Relaxed structures from a DFT study of interstitial Si in AlSb (F-43m)

They can include metastable forms, forms that only their symmetry keeps from distorting, and reference structures, such as a clean host or a free molecule. Many lattices were held, and may come from another functional.

A supercell with the defect (32 Al, 32 Sb and 1 Si atoms, charge +2), relaxed in r2SCAN:
65
Lattice="0 12.3673 0 -12.3673 0 0 0 0 12.3673" pbc="T T T"
Al -3.102 3.117 0.031
Al -0.031 6.194 0.031
Al -9.248 9.263 0.027
Al -6.174 12.336 0.031
Al -9.211 3.155 0.064
Al -0.059 12.303 0.06
Sb -4.638 1.544 1.546
Sb -10.821 7.728 1.545
Sb -4.637 7.727 1.546
Sb -10.819 1.543 1.561
Sb -7.684 4.683 1.588
Sb -1.563 4.652 1.563
Sb -7.719 10.805 1.561
Sb -1.586 10.778 1.587
Al -3.107 0 3.106
Al -6.169 3.088 3.107
Al -0.032 3.115 3.099
Al -9.282 6.194 3.107
Al -3.104 6.196 3.105
Al -12.363 9.261 3.106
Al -6.176 9.258 3.098
Al -9.246 12.338 3.105
Sb -7.728 1.544 4.639
Sb -1.547 1.544 4.638
Sb -10.821 4.625 4.634
Sb -4.637 4.64 4.64
Sb -7.728 7.727 4.638
Sb -1.546 7.727 4.639
Sb -10.821 10.822 4.639
Sb -4.637 10.806 4.633
Al -9.246 3.115 6.174
Al -3.103 3.089 6.172
Al -12.36 6.192 6.167
Al -6.174 6.194 6.173
Al -9.279 9.26 6.17
Al -3.102 9.26 6.173
Al -0.03 12.338 6.171
Al -6.164 12.365 6.165
Sb -10.822 1.542 7.715
Sb -4.637 1.543 7.729
Sb -7.719 4.653 7.715
Sb -1.584 4.68 7.692
Sb -10.822 7.728 7.73
Sb -4.637 7.727 7.728
Sb -7.684 10.776 7.685
Sb -1.564 10.809 7.713
Al -6.178 3.115 9.242
Al -0.058 3.152 9.218
Al -9.249 6.195 9.249
Al -0.032 9.263 9.243
Al -9.213 12.301 9.21
Al -3.102 12.341 9.249
Al -3.107 6.194 9.281
Al -6.167 9.26 9.28
Si -10.814 1.542 10.823
Sb -7.716 1.541 10.821
Sb -1.559 1.546 10.825
Sb -4.638 4.624 10.817
Sb -10.82 4.654 10.826
Sb -7.729 7.729 10.822
Sb -1.546 7.728 10.821
Sb -10.822 10.803 10.817
Sb -4.637 10.823 10.822
Al -6.165 6.194 12.358
Al -3.106 9.261 12.363

A supercell with the defect (108 Al, 108 Sb and 1 Si atoms, charge +2), relaxed in r2SCAN:
217
Lattice="0 18.5509 0 -18.5509 0 0 0 0 18.5509" pbc="T T T"
Al -6.191 0 0
Al -9.268 3.092 0
Al -3.113 3.125 0.033
Al -6.187 6.188 0.005
Al -0.033 6.206 0.033
Al -15.459 9.283 0
Al -9.27 9.28 -0.001
Al -3.096 9.279 0.005
Al -12.363 12.364 0.005
Al -6.188 12.363 -0.001
Al 0 12.36 0
Al -15.426 15.437 0.033
Al -9.272 15.455 0.005
Al -12.345 18.518 0.033
Al -15.396 3.155 0.063
Al -0.063 18.488 0.063
Sb -4.642 1.54 1.547
Sb -10.817 1.551 1.547
Sb -7.73 4.638 1.547
Sb -17 7.734 1.547
Sb -4.646 7.737 1.547
Sb -13.913 10.821 1.547
Sb -7.73 10.821 1.547
Sb -1.547 10.821 1.547
Sb -17.011 13.909 1.547
Sb -10.814 13.905 1.547
Sb -7.73 17.004 1.547
Sb -17.005 1.546 1.566
Sb -13.866 4.685 1.593
Sb -1.565 4.657 1.565
Sb -10.81 7.741 1.554
Sb -4.65 13.901 1.554
Sb -13.894 16.986 1.565
Sb -1.593 16.958 1.593
Al -3.116 0.004 3.116
Al -12.343 3.088 3.116
Al -6.187 3.097 3.096
Al -0.033 3.125 3.113
Al -15.463 6.208 3.116
Al -9.27 6.187 3.095
Al -3.114 6.207 3.114
Al -12.364 9.281 3.095
Al -6.188 9.28 3.096
Al -0.005 9.279 3.096
Al -15.454 12.364 3.096
Al -9.27 12.363 3.096
Al -3.095 12.362 3.095
Al -18.547 15.435 3.116
Al -12.344 15.436 3.114
Al -6.189 15.456 3.095
Al -15.426 18.518 3.113
Al -9.272 18.546 3.096
Sb -7.73 1.546 4.637
Sb -1.547 1.54 4.642
Sb -13.912 1.551 4.642
Sb -17 4.639 4.642
Sb -10.81 4.646 4.65
Sb -4.646 4.639 4.646
Sb -13.905 7.741 4.65
Sb -7.729 7.731 4.64
Sb -1.547 7.737 4.646
Sb -17.005 10.821 4.637
Sb -10.82 10.822 4.64
Sb -4.64 10.821 4.64
Sb -13.912 13.905 4.646
Sb -7.73 13.911 4.64
Sb -1.554 13.901 4.65
Sb -17.011 17.004 4.642
Sb -10.814 17.004 4.646
Sb -4.65 16.997 4.65
Al -6.188 0.001 6.188
Al 0 0 6.191
Al -15.459 3.092 6.191
Al -9.27 3.091 6.188
Al -3.096 3.097 6.187
Al -12.364 6.187 6.189
Al -6.188 6.188 6.188
Al -0.005 6.188 6.187
Al -15.46 9.28 6.188
Al -9.274 9.277 6.185
Al -3.096 9.28 6.188
Al -12.363 12.363 6.188
Al -6.185 12.366 6.185
Al 0.001 12.363 6.188
Al -15.454 15.455 6.187
Al -9.27 15.455 6.188
Al -3.095 15.456 6.189
Al -12.363 18.546 6.187
Sb -17.005 1.546 7.73
Sb -10.822 1.546 7.73
Sb -4.637 1.546 7.73
Sb -13.913 4.638 7.73
Sb -7.73 4.638 7.73
Sb -1.547 4.638 7.73
Sb -17.005 7.729 7.73
Sb -10.82 7.731 7.73
Sb -4.64 7.731 7.729
Sb -13.913 10.821 7.73
Sb -7.73 10.821 7.73
Sb -1.547 10.821 7.73
Sb -17.005 13.914 7.73
Sb -10.82 13.911 7.729
Sb -4.64 13.911 7.73
Sb -13.913 17.004 7.73
Sb -7.73 17.004 7.73
Sb -1.547 17.004 7.73
Al -15.459 0 9.268
Al -9.27 0.001 9.27
Al -12.363 3.097 9.272
Al -6.188 3.091 9.27
Al 0 3.092 9.268
Al -15.454 6.188 9.272
Al -9.27 6.188 9.27
Al -3.095 6.187 9.269
Al -12.363 9.28 9.27
Al -6.185 9.277 9.274
Al 0.001 9.28 9.27
Al -15.46 12.363 9.27
Al -9.274 12.366 9.274
Al -3.096 12.363 9.27
Al -12.364 15.456 9.269
Al -6.188 15.455 9.27
Al -0.005 15.455 9.272
Al -3.096 18.546 9.272
Sb -13.912 1.54 10.817
Sb -7.73 1.546 10.822
Sb -1.547 1.551 10.817
Sb -17.011 4.639 10.817
Sb -10.814 4.639 10.814
Sb -4.65 4.646 10.81
Sb -13.912 7.737 10.814
Sb -7.73 7.731 10.82
Sb -1.554 7.741 10.81
Sb -17.005 10.821 10.822
Sb -10.82 10.821 10.82
Sb -4.64 10.822 10.82
Sb -13.905 13.901 10.81
Sb -7.729 13.911 10.82
Sb -1.547 13.905 10.814
Sb -17 17.004 10.817
Sb -10.81 16.997 10.81
Sb -4.646 17.004 10.814
Al -12.343 0.004 12.343
Al -15.426 3.125 12.345
Al -3.116 3.088 12.343
Al -18.547 6.208 12.343
Al -12.344 6.207 12.344
Al -15.463 15.435 12.343
Al -3.114 15.436 12.344
Al -0.033 18.518 12.345
Al -9.272 3.097 12.363
Al -6.189 6.187 12.364
Al -15.454 9.279 12.363
Al -9.27 9.28 12.363
Al -3.095 9.281 12.364
Al -12.364 12.362 12.364
Al -6.188 12.363 12.363
Al -0.005 12.364 12.363
Al -9.27 15.456 12.364
Al -6.187 18.546 12.363
Sb -17.005 1.546 13.893
Sb -10.817 1.54 13.912
Sb -4.642 1.551 13.912
Sb -7.73 4.638 13.913
Sb -13.894 4.657 13.894
Sb -1.593 4.685 13.866
Sb -17.011 7.734 13.912
Sb -10.814 7.737 13.912
Sb -4.65 7.741 13.905
Sb -13.913 10.821 13.913
Sb -7.73 10.821 13.913
Sb -1.547 10.821 13.913
Sb -17 13.909 13.912
Sb -10.81 13.901 13.905
Sb -4.646 13.905 13.912
Sb -13.866 16.958 13.866
Sb -7.73 17.004 13.913
Sb -1.565 16.986 13.894
Al -12.345 3.125 15.426
Al -0.063 3.155 15.396
Al -15.426 6.206 15.426
Al -0.033 15.437 15.426
Al -15.396 18.488 15.396
Al -3.113 18.518 15.426
Al -9.268 0 15.459
Al -6.191 3.092 15.459
Al -9.272 6.188 15.454
Al -3.116 6.208 15.463
Al -12.363 9.279 15.454
Al -6.188 9.28 15.46
Al 0 9.283 15.459
Al -15.459 12.36 15.459
Al -9.27 12.363 15.46
Al -3.096 12.364 15.454
Al -12.343 15.435 15.463
Al -6.187 15.455 15.454
Si -17.005 1.546 17.005
Sb -13.893 1.546 17.005
Sb -7.73 1.546 17.005
Sb -1.566 1.546 17.005
Sb -10.817 4.639 17.011
Sb -4.642 4.639 17
Sb -17.005 4.658 17.005
Sb -13.912 7.734 17.011
Sb -7.73 7.729 17.005
Sb -1.547 7.734 17
Sb -17.005 10.821 17.005
Sb -10.822 10.821 17.005
Sb -4.637 10.821 17.005
Sb -13.912 13.909 17
Sb -7.73 13.914 17.005
Sb -1.547 13.909 17.011
Sb -17.005 16.985 17.005
Sb -10.817 17.004 17
Sb -4.642 17.004 17.011
Al -12.343 6.208 18.547
Al -3.116 15.435 18.547

A supercell with the defect (32 Al, 32 Sb and 1 Si atoms, charge +2), relaxed in HSE06 with r2SCAN's correction to the forces for the k-mesh:
65
Lattice="0 12.3073 0 -12.3073 0 0 0 0 12.3073" pbc="T T T"
Al -3.08 3.101 0.024
Al -0.024 6.158 0.024
Al -9.206 9.227 0.024
Al -6.15 12.283 0.024
Al -9.151 3.156 0.079
Al -0.079 12.228 0.079
Sb -10.769 1.538 1.533
Sb -4.615 1.538 1.532
Sb -10.769 7.692 1.532
Sb -4.615 7.692 1.543
Sb -1.552 4.628 1.552
Sb -7.638 4.669 1.593
Sb -1.593 10.715 1.593
Sb -7.679 10.756 1.552
Al -3.094 0.008 3.094
Al -6.136 3.07 3.094
Al -0.024 3.101 3.08
Al -9.238 6.171 3.094
Al -3.086 6.164 3.086
Al -12.3 9.213 3.094
Al -6.144 9.221 3.086
Al -9.206 12.283 3.08
Sb -7.699 1.538 4.615
Sb -1.532 1.538 4.615
Sb -10.769 4.608 4.615
Sb -4.615 4.62 4.615
Sb -7.688 7.692 4.615
Sb -1.543 7.692 4.615
Sb -10.769 10.775 4.615
Sb -4.615 10.764 4.615
Al -6.136 0.008 6.136
Al -9.206 3.101 6.15
Al -3.094 3.07 6.136
Al -12.3 6.171 6.136
Al -6.144 6.164 6.144
Al -9.238 9.213 6.136
Al -3.086 9.221 6.144
Al -0.024 12.283 6.15
Sb -1.593 4.669 7.638
Sb -7.638 10.715 7.638
Sb -10.769 1.538 7.698
Sb -4.615 1.538 7.699
Sb -7.679 4.628 7.679
Sb -10.769 7.692 7.699
Sb -4.615 7.692 7.688
Sb -1.552 10.756 7.679
Al -6.15 3.101 9.206
Al -0.079 3.156 9.151
Al -9.206 6.158 9.206
Al -3.094 6.171 9.238
Al -6.136 9.213 9.238
Al -0.024 9.227 9.206
Al -9.151 12.228 9.151
Al -3.08 12.283 9.206
Si -10.769 1.538 10.769
Sb -7.698 1.538 10.769
Sb -1.533 1.538 10.769
Sb -10.769 4.609 10.769
Sb -4.615 4.608 10.769
Sb -7.699 7.692 10.769
Sb -1.532 7.692 10.769
Sb -10.769 10.775 10.769
Sb -4.615 10.775 10.769
Al -6.136 6.171 12.3
Al -3.094 9.213 12.3

A supercell with the defect (32 Al, 32 Sb and 1 Si atoms, charge +2), relaxed in PBEsol with r2SCAN's correction to the forces for the k-mesh:
65
Lattice="0 12.3379 0 -12.3379 0 0 0 0 12.3379" pbc="T T T"
Al -3.087 3.108 0.024
Al -0.024 6.172 0.024
Al -9.229 9.251 0.024
Al -6.166 12.314 0.024
Al -9.181 3.156 0.072
Al -0.072 12.266 0.072
Sb -10.796 1.542 1.539
Sb -4.627 1.542 1.534
Sb -10.796 7.711 1.534
Sb -4.627 7.711 1.548
Sb -1.557 4.641 1.557
Sb -7.66 4.678 1.594
Sb -1.594 10.744 1.594
Sb -7.697 10.781 1.557
Al -3.101 0.008 3.101
Al -6.152 3.077 3.101
Al -0.024 3.108 3.087
Al -9.261 6.186 3.101
Al -3.095 6.179 3.095
Al -12.33 9.237 3.101
Al -6.158 9.243 3.095
Al -9.229 12.314 3.087
Sb -7.72 1.542 4.627
Sb -1.534 1.542 4.627
Sb -10.796 4.618 4.627
Sb -4.627 4.632 4.627
Sb -7.706 7.711 4.627
Sb -1.548 7.711 4.627
Sb -10.796 10.804 4.627
Sb -4.627 10.79 4.627
Al -6.152 0.008 6.152
Al -9.229 3.108 6.166
Al -3.101 3.077 6.152
Al -12.33 6.186 6.152
Al -6.158 6.179 6.158
Al -9.261 9.237 6.152
Al -3.095 9.243 6.158
Al -0.024 12.314 6.166
Sb -10.796 1.542 7.715
Sb -4.627 1.542 7.72
Sb -7.697 4.641 7.697
Sb -1.594 4.678 7.66
Sb -10.796 7.711 7.72
Sb -4.627 7.711 7.706
Sb -7.66 10.744 7.66
Sb -1.557 10.781 7.697
Al -6.166 3.108 9.229
Al -0.072 3.156 9.181
Al -9.229 6.172 9.229
Al -0.024 9.251 9.229
Al -9.181 12.266 9.181
Al -3.087 12.314 9.229
Al -3.101 6.186 9.261
Al -6.152 9.237 9.261
Si -10.796 1.542 10.796
Sb -7.715 1.542 10.796
Sb -1.539 1.542 10.796
Sb -10.796 4.623 10.796
Sb -4.627 4.618 10.796
Sb -7.72 7.711 10.796
Sb -1.534 7.711 10.796
Sb -10.796 10.799 10.796
Sb -4.627 10.804 10.796
Al -6.152 6.186 12.33
Al -3.101 9.237 12.33
